With LDA, we obtain for an isolated sheet of α-TiBr3 (thickness 1 layer) a N(E) within ~0.2 eV of EF of 0.750 states/eV per atom, an electron spin polarization in an energy window around EF of 99.91 % and a largest atomic spin magnetic moment of 1.057 Bohr magnetons.
Calculations on the (110) surface of δ′-Ti2N [I41/amd] (4.4 Å film) with PBE yield a work function Φ of 3.15 eV.
With PBE, we obtain for a substitutional O impurity at the N site (O_N) (next to 3 Hf and 3 Ti) in VTiHfN3 [P3m1] (dopant: O, 16.7%) a N(E) within ~0.4 eV of EF of 0.526 states/eV per atom.
Calculations on the NiPdGe2 (100) surface [Pmn2_1] (d_slab = 3.5 Å) with r2SCAN yield a specific surface energy of 1.15 J/m2.
Calculations on a substitutional Hg impurity at the Ga site (Hg_Ga) in ordered Ga0.5Al1.5O3 [R3] (substituted fraction x = 1/4) with PBEsol yield a ΔE_sub of 6.52 eV.
With rev-vdW-DF2, we obtain for a substitutional I impurity at the Te site (I_Te) (next to 3 Mo) in ordered W0.5Mo0.5Te2 [P-6m2] (substituted fraction x = 1/16) a unit cell dimension a of 3.535 Å, a cell parameter along the c axis of 14.07 Å, a mean dopant–neighbour distance over the 3 closest atoms of 2.779 Å and a change in average atomic volume of -0.108 %.
With r2SCAN, we obtain for the WTaN2 (100) surface [Imm2] (d_slab = 5.8 Å) a ⟨dNN⟩ of 2.098 Å, a height difference between the highest and lowest nuclei in the film of 4.200 Å and a shortest interatomic distance d_min of 2.054 Å.
Calculations on RuCuAl4 [I422] with PBE yield a mean atomic volume of 15.5 Å³/atom.
With PBEsol, we obtain for the FeB-type TiSi (010) surface [Pnma] (d_slab = 3.6 Å) (remark: doubtful: it includes the strain energy of another functional's geometry) a specific surface energy of 2.18 J/m2.
With revPBE, we obtain for the TiTa2C3 (10-10) surface [P-3m1] (d_slab = 10.9 Å) a N(E) within ~0.2 eV of EF of 0.300 states/eV per atom.
With LDA, we obtain for an isolated sheet of 3R-MoS2 [R3m] (number of layers: 3) (remark: doubtful) an ionisation energy of 5.56 eV. In the lab, MoS2 (2H monolayer, P63/mmc) shows an ionisation energy of 6.02 eV (monolayer, UPS).
With SCAN, we obtain for LiNaSeS [P3m1] (remark: doubtful: it includes the strain energy of another functional's geometry) a ΔHf of -1.00 eV per atom.